compound & space group & case & method & remark & result & lab value \\
\hline
2H-MoTe2 & - & Fe(Mo) center & DD-RSH-CAM & this charge state isn't settled & minimum Fe–Te interatomic distance in charge state +1 2.69 Å; displacement of Fe from the lattice site in charge state +1 0.13 Å; minimum Fe–Te interatomic distance in charge state 0 2.72 Å; displacement of Fe from the lattice site in charge state 0 0.12 Å; minimum Fe–Te interatomic distance in charge state -1 2.70 Å; displacement of Fe from the lattice site in charge state -1 0.08 Å & - \\
bixbyite In2O3 & Ia-3, No. 206 & Br(O) center, charge +2, spin 1/2, about C1 symmetry, nucleus: In with 4 O at 2.05 to 2.13 Å and 1 Br at 2.48 Å, 2.54 Å from the atom with the most spin & HSE06 & - & NQCC of ¹¹⁵In 353 MHz; nuclear quadrupole coupling asymmetry η 0.35; local spin population from Voronoi analysis -0.002 electrons; spin-up minus spin-down s occupation in the atom's PAW sphere -0.001 electrons; p-projected spin magnetization within the atom's PAW sphere -0.003 electrons; d contribution to the site's PAW-sphere spin magnetisation 0.001 electrons & - \\
amorphous gallium zinc oxide with an atomic Ga:Zn ratio of 1:1 & - & Ga atom (with a share of the trapped electrons; neighbours O at 1.91, 1.91 and 1.94 Å; nearest metal Ga at 2.49 Å; 1.78 Å from the defect) at an O vacancy holding one H (charge -1; as H on metal; the missing O was bonded to 2 Ga and 1 Zn; nearest metals Ga at 1.2 Å, Ga at 1.8 Å, Zn at 2.1 Å, Ga at 3.4 Å and Ga at 3.7 Å) & HSE06 on r²SCAN geometries & such values missed their lab check; a learned potential made the glass; metals trap two of the electrons & ⁷¹Ga quadrupolar coupling constant C_Q -22.7 MHz; asymmetry parameter of the nuclear quadrupole interaction 0.48 & - \\
3C-SiC & F-43m, No. 216 & V(C)-B(C) associate, 3C polytype, charge 0, spin 1/2, about Cs symmetry, nucleus: C with 4 Si at 1.86 to 1.89 Å, 3.56 Å from the atom with the most spin, mean of 2 alike & HSE06 & - & isotropic ¹³C hyperfine coupling constant 16.2 MHz; dipolar ¹³C hyperfine coupling constant T (A∥ = a_iso + 2T) 3.14 MHz; local spin population from Voronoi analysis 0.030 electrons; spin-up minus spin-down s occupation in the atom's PAW sphere 0.003 electrons; p-projected spin magnetization within the atom's PAW sphere 0.015 electrons & - \\
α-cristobalite SiO2(101) slab bearing 4.9 single silanols (≡Si-OH) per square nanometer of surface & - & band of the Si-O stretch of OH bonded to Si (mixed with the bend of OH bonded to Si; motion of the slab's own bonds; the lower in wavenumber of 2 such; one mode per cell) at the reacting site after the step O-SiMe3* + AlMe3 → O-AlMe2* + SiMe4 (earlier: SiMe3(NMe2) binds at O-H and loses NMe2 as HNMe2), computational cell 1.6 nm² in area & r²SCAN+rVV10 & not checked against measurements; the product may have lower forms & infrared intensity per cell for polarization perpendicular to the surface 14 km/mol & - \\
nickel at the coincidence-lattice interface between the (110) face of Mo and the (0001) face of Ti & - & one impurity atom per 1.05 nm², near-coincidence match of 15:14 surface cells, in-plane rotation 0.4°, misfit accommodated by straining the titanium 1.4% and -0.6% & r2SCAN & not checked against measurements; an idealized interface, with no sites tried inside the Ti; the partner has distorted; may depend strongly on the coverage; the host has moments that may be an artifact & free-surface segregation energy of a substitutional solute in molybdenum, segregated to the Mo fracture surface (negative if bound) -0.83 eV & - \\
ordered Mg0.25Zn0.75Se & P-43m, No. 215 & Fe(Zn) center, ordered phase of the alloy & DD-RSH-CAM & less sure for a partly filled d or f shell; this method missed its lab check & (+/0) defect level above the top of the valence band 0.75 eV; (+/0) defect level below the bottom of the conduction band 2.62 eV & - \\
alpha-GaN & - & Be(i)-Mn(Ga) associate, charge state +1, Cs symmetry & PBEsol at r²SCAN's lattice & - & ⟨d(Be–N)⟩ over 3 N neighbors of the defect Be 1.689 Å & - \\
pristine Ir(111) & - & band of the rock of CH2 bonded to C and Ir (mixed with the skeletal bend at C bonded to three C and Ru; twist of CH2 bonded to C and Ir; one mode per cell) at the reacting site after the step Ru(EtCp)2 → C14H17Ru* + H* (Ru(EtCp)2 dissociates at a C-H bond of an ethyl's CH3), computational cell 1.0 nm² in area & PBEsol & not checked against measurements; the product may have lower forms & infrared intensity per cell for polarization perpendicular to the surface 0.0 km/mol & - \\
B1 MgO & - & Os(Mg) center, charge +1, spin 1/2, about D4h symmetry, nucleus: Os with 6 O at 2.07 to 2.14 Å, part of the defect and with the most spin & PBEsol on HSE06 geometries & - & local spin population from Voronoi analysis 0.720 electrons & - \\
reactant complex of the gas-phase abstraction Ta((CH3)3CN)(N(CH3)2)3 + CH3 → Ta((CH3)3CN)(CH3NCH2)(N(CH3)2)2 + CH4 & - & in the doublet electronic state & PBE0-D3(BJ)//ωB97X-D3(BJ) & not checked against measurements & 298 K enthalpy referenced to the isolated reactants -5.0 kJ mol⁻¹ & - \\
cubic rocksalt (B1) GaN with magnesium and tungsten substituting 25% and 8.33% of the cations, respectively & - & relaxed lattice parameters and positions (zero stress), one Ga32Mg12W4N48 SQS, no configurational averaging & r²SCAN+rVV10 & - & average effective coordination number of N 5.6; average bond length lav of N 2.111 Å & - \\
Si-Si bond cleavage in Si(SiH3)(OH)2-SiH3 (a cluster model of silicon) by F⁻ in aqueous solution & - & no further explicit solvent waters, etchant at 1 M, associative pathway & ωB97M-V/SMD//B3LYP-D4 & this method missed its lab check; with so few waters the separated reactants lie too high, so the etchant seems too reactive & electronic energy of the product complex relative to the isolated reactants -163.3 kJ mol⁻¹ & - \\
zircon-type HfSiO4 & - & Si(Hf)-Si(Hf) associate, charge -2, atom: O with 1 Si at 1.58 Å and 1 Hf at 2.06 Å, 2.2 Å from the defect & r2SCAN & - & QTAIM atomic charge of O in the ground state -1.45 e; shift in the QTAIM atomic charge of O from its value in the defect-free crystal 0.03 e & - \\
gaseous BCl2(hmds) & - & name: (bis(trimethylsilyl)amino)dichloroborane & ωB97M-V//ωB97X-D3(BJ) & not checked against measurements; the ion is at best metastable & anion VDE 1.40 eV & - \\
a-In–Ga–Zn–O with cation ratio In:Ga:Zn = 1:2:1 & - & O atom (bonded to 2 Ga and 2 Zn; to 2 Ga and 1 Zn without the defect; 3.66 Å from the defect) at an O vacancy holding one H (charge -1; as H on metal; the missing O was bonded to 1 In and 2 Ga; nearest metals Ga at 1.7 Å, Ga at 2.1 Å, Ga at 2.5 Å, In at 3.2 Å and In at 3.4 Å) & r2SCAN & not checked against measurements; a learned potential made the glass; metals trap two of the electrons, and in HSE06 such forms are almost never as stable as charge +1; includes a lasting rearrangement of the glass; without the cell's charged background, about 0.2 eV higher per unit of positive charge; with the core hole its sign may differ & O 1s binding energy shift without final-state effects, relative to the O average in the defect-free film -0.10 eV; initial-state oxygen 1s core-electron binding energy minus that of the same atom without the defect -0.18 eV & - \\
O_i near the o-Hf0.5Zr0.5O2(100)/a-SiO2 interface & - & 0.4 Å into the orthorhombic Hf0.5Zr0.5O2 from interface 1, bonded to 1 Hf + 2 O at charge +2, bonded to 1 Hf + 1 Si + 1 Zr at charge -2 & HSE06 & one site in one model; the defect moves or rebonds away from this site & total spin moment in charge state -2 0.00 μ_B; d_min of the O atom (bond to Si, q = -2) 1.631 Å; IAO charge on the oxygen atom (q = -2) -0.83 e & - \\
MgCp2 adsorbed on hydroxylated hexagonal La2O3(0001), with 10.0 OH per nm² & - & adsorbed without dissociation, 0.83/nm² & r²SCAN+rVV10 & partly dissociated, with a bond stretched by over 18%; one of several forms of this termination; the surface is metastable, as it has a lower form; a bond of the surface opens & net atoms-in-molecules (Bader) charge on the adsorbate 0.02 e; change in vacuum level on adsorption 1.29 eV & - \\
a-In–Ga–Zn–O with cation ratio In:Ga:Zn = 1:1:2 & - & Zn atom (bonded to 4 O and 1 H; to 3 O without the defect; 1.78 Å from the defect) at an O vacancy with one H 2.1 Å away (charge -1; as H on metal; the missing O was bonded to 2 Ga and 1 Zn; the metals nearest to the vacant site are Ga at 1.4 Å, Ga at 1.4 Å, Zn at 2.1 Å, In at 3.1 Å and Zn at 3.1 Å) & r2SCAN & such values missed their lab check; a learned potential made the glass; metals trap two of the electrons, and in HSE06 such forms are almost never as stable as charge +1; the sign means little, as η is near 1 & ⁶⁷Zn NQCC (C_Q) -22.9 MHz; asymmetry parameter of the nuclear quadrupole interaction 0.93 & - \\
added carbon atom in amorphous TiN & - & in one cell, at the highest saddle of the easiest endless path, with nearby atoms N 1.44, Ti 2.00, Ti 2.08, Ti 2.24, Ti 2.26, Ti 2.35 Å away & r2SCAN & a learned potential made the glass & partial charge on carbon from Bader analysis -0.82 e; approximate V̄_C per atom 12.3 Å^3; max. displacement u_max of the host atoms (reached by Ti) 0.69 Å & - \\
molybdenum cobalt boride (MoCo2B4) & Immm, No. 71 & - & RPBE & - & a 3.0401 Å; lattice parameter b 3.0822 Å; unit cell dimension c 12.5071 Å & a = 3.013, b = 3.072, c = 12.524 Å (single crystal, 293 K, single-crystal X-ray diffraction, on the paper's own axes) \\
bare NiAl(110) surface & - & ordered monolayer of the phosphonic acid C6H2F5O3P (R-PO(OH)2 → RPO3H* + ½ H2, R = pentafluorophenyl), 3.46 molecules/nm², 2 per cell & rev-vdW-DF2 & this kind of calculation missed its lab check; such tilts were far too large & mean tilt angle θ of the tails relative to the surface normal 30 ° & - \\
H-terminated Ge(110) (apart from the reaction site) & - & band of the antisymmetric B-H stretch of BH2 bonded to two Ge (one mode per cell) at the reacting site after the step B2H6(g) → BH3* + BH3(g) (at two bonded surface atoms (bare Ge and bare Ge)), computational cell 1.4 nm² in area & rev-vdW-DF2 & the product may have lower forms & harmonic frequency 2591 1/cm & - \\
Ir(111)/wz-Al0.86B0.14N(0001)/Ir(111) heterostructure under short-circuit conditions & - & 8 cation monolayers, chemically ordered with zigzag rows of the minor cation, single-domain state, abrupt contacts to fcc Ir strained onto the film & PBEsol on r²SCAN+rVV10 geometries & not checked against measurements & out-of-plane electric field in the film (negative when opposite to the polarization) -3.5 MV/cm & - \\
a-In–Ga–Zn–O with cation ratio In:Ga:Zn = 1:4:1 & - & In atom (bonded to 6 O; 3.64 Å from the defect) at an O vacancy (charge +2; the missing O was bonded to 2 Ga and 1 Zn; nearest metals Zn at 2.0 Å, Ga at 2.4 Å, Ga at 3.0 Å, Zn at 3.5 Å and In at 3.6 Å) & r2SCAN & such values missed their lab check, which had only other elements; a learned potential made the glass & nuclear quadrupole interaction constant C_Q(¹¹⁵In) -126 MHz; asymmetry parameter of the nuclear quadrupole interaction 0.87 & - \\
zinc-blende AlSb & - & Ir(Al) center & r²SCAN+rVV10 with HSE06 band edges & spin-orbit coupling matters here, and is left out; less sure for a partly filled d or f shell & (+/0) defect level above the top of the valence band 0.64 eV; (+/0) defect level below the bottom of the conduction band 1.12 eV; (0/−) defect level above the top of the valence band 1.04 eV; (0/−) defect level below the bottom of the conduction band 0.72 eV; (−/2−) defect level above the top of the valence band 1.46 eV; (−/2−) defect level below the bottom of the conduction band 0.30 eV & - \\
aqueous cleavage of the Si-N bond of Si(OPO(OH)2)(OH)2-NHSiH3 (a cluster model of nitride in phosphoric acid) by two HF & - & 1 M pre-complexed etchant, +3 explicit H2O, associative route & ωB97M-V/SMD//B3LYP-D4 & this method missed its lab check & relative electronic energy of the pre-reactive complex (separated reactants set to zero) -68.0 kJ mol⁻¹; electronic energy of transition state 1 (silicon–fluorine bond formation) referenced to the infinitely separated reactants -47.7 kJ mol⁻¹; electronic energy ΔE of the first intermediate (an adduct) with the separated reactants as zero -79.8 kJ mol⁻¹; electronic energy of TS2 (H transfer) relative to the separated reactants -66.4 kJ mol⁻¹; ΔE_elec of INT2 (adduct) vs. separated reactants -124.1 kJ mol⁻¹; electronic energy of the third transition state (Si–N bond breaking) with respect to the separated reactants -99.2 kJ mol⁻¹ & - \\
amorphous indium gallium oxide with an atomic In:Ga ratio of 2:1 & - & In atom (bonded to 5 O; to 6 O without the defect; 2.58 Å from the defect) at an O vacancy holding one H (charge +1; as H on metal; the missing O was bonded to 4 In; nearest metals In at 2.2 Å, In at 2.2 Å, In at 2.4 Å, In at 2.6 Å and In at 3.6 Å) & HSE06 on r²SCAN geometries & such values missed their lab check, which had only other elements; a learned potential made the glass & nuclear quadrupole interaction constant C_Q(¹¹⁵In) -264 MHz & - \\
a-InGaZnO4 terminated by OH at an areal density of 6.9 nm⁻² & - & band of the bend of OH bonded to Ga and In (the 2nd highest in wavenumber of 3 such; one mode per cell) at the reacting site before the step O-H* + O-AlMe2* → (O)2AlMe* + CH4 (earlier: AlMe3 monomer binds at O-H and loses Me as CH4), computational cell 1.2 nm² in area & rev-vdW-DF2 & not checked against measurements; one small patch, and a learned potential made the glass & infrared intensity per cell for polarization perpendicular to the surface 21 km/mol & - \\
monoclinic ZrO2 & - & Y(Zr)-Sc(Zr) associate, charge -1, spin 1/2, about C1 symmetry, nucleus: Sc with 7 O at 2.08 to 2.28 Å, part of the defect, 2.15 Å from the atom with the most spin & r²SCAN on HSE06 geometries & this charge is never the stable one & local spin population from Voronoi analysis -0.013 electrons & - \\
Cl diffusion in bulk W & - & - & RPBE & the same calculation in r2SCAN missed its lab check & energy of substitutional Cl relative to the lowest-energy Cl configuration there 0.00 eV; energy of the Cl_W–v_W pair above the most favourable Cl configuration there 1.65 eV; energy penalty for Cl as an interstitial or interstitialcy relative to its most stable state there 3.78 eV & - \\
amorphous In-Ga-Zn oxide (In:Ga:Zn = 5:1:3) & - & O atom (bonded to 2 In and 2 Zn; 3.14 Å from the defect) at an O vacancy holding one H (charge +1; as H on metal; the missing O was bonded to 2 In and 2 Zn; nearest metals Zn at 1.9 Å, Zn at 2.0 Å, In at 2.2 Å, In at 2.4 Å and Ga at 3.3 Å) & r2SCAN & not checked against measurements; a learned potential made the glass; without the cell's charged background, about 0.2 eV higher per unit of positive charge; with the core hole its sign may differ & O 1s binding energy shift without final-state effects, relative to the O average in the defect-free film -0.22 eV; initial-state oxygen 1s core-electron binding energy minus that of the same atom without the defect -0.05 eV & - \\